First-principles data

compound & symmetry & theory & result & expt. \\
\hline
AgTaS3 & #63 & r2SCAN & cell volume per atom 18.6 Å^3/atom & volume 18.39 Å³/atom (diffraction) \\
Ca2CdBr6 & #148 & rev-vdW-DF2 & formation energy from the elements -1.68 eV per atom & - \\
M'-GdTaO4 & - & r2SCAN, with faces that PET-OMat relaxed and DFT didn't & formation energy ΔEf of a 5 nm nanocrystal, based on slabs optimized with a machine-learning force field alone -3.427 eV per atom & - \\
Cr³⁺:Cs2NaInF6 (p = 2 GPa) & - & VASP and PySCF (embedded CASSCF) & ²E doublet excited-state energy 2.443 eV; Stokes shift of the ⁴T_2 state 0.341 eV; optical emission energy 1.404 eV & - \\